## Y5Ge4 [#64]
DFT (r2SCAN) results
volume: 24.4 A^3/atom
expt.: Y5Ge4 (Pnma): volume = 24.04 Å³/atom (298 K, diffraction)